Calculated properties

Q: What does HSE06 hybrid DFT give for SrCu2S2 (No. 164)?
A: The density is 4.899 g/cm³, the mean distance to the nearest neighbour is 2.510 Å, the lattice constant a is 4.018 Å, the lattice constant c is 6.759 Å and the mean distance from the Sr site to its 6 nearest neighbours is 2.947 Å.

Q: What does DFT (PBEsol) give for BaIr2Cu (No. 160) (under biaxial strain of -2.4% in the (0001) plane) (remark: without LO-TO splitting)?
A: The top optical phonon is 239 cm⁻¹.

Q: What does rev-vdW-DF2 give for Ag2SnSe3 (No. 44)?
A: The volume is 28.8 Å³ per atom.

Task: estimate the DFT (PBEsol) result for K2HfH6 (No. 189).
Answer: static permittivity 7.1

Q: What does HSE06 hybrid DFT give for YSc2In3Se6 (No. 12)?
A: The calculated smallest direct gap is 1.310 eV.

Task: estimate the r²SCAN+D3(BJ) result for Nb2S5 (No. 11).
Answer: mean distance from Nb to its nearest neighbour 2.158 Å

Task: estimate the mBEEF result for NbAu3 (P4/mmm).
Answer: volume 16.9 Å³ per atom

Q: What does TM give for Nb2VS3 (No. 155)?
A: The energy of formation is -1.03 eV per atom.

Experiment gives BaSrMo2O8 (alloy, I41/a) a band gap of 4.71 eV (nanostructure, UV-visible absorption).
Task: estimate the DSH result for BaSrMo2O8 (Pm).
Answer: calculated smallest direct gap 7.646 eV

Q: What does PET-OMat-S+D3(BJ) (machine-learned potential) give for Cd5HgS6 (No. 1)?
A: The highest zone-centre vibration of the computed cell is 316.2 cm⁻¹ and the energy of mixing from HgS and CdS in the P3221 structure is 5.341 meV/atom.

Task: estimate the BLYP result for Y4ZnAl3 (No. 123).
Answer: energy of formation -0.46 eV per atom

Task: estimate the DFT (PBEsol) result for SrBaF4 (No. 166).
Answer: static permittivity 8.0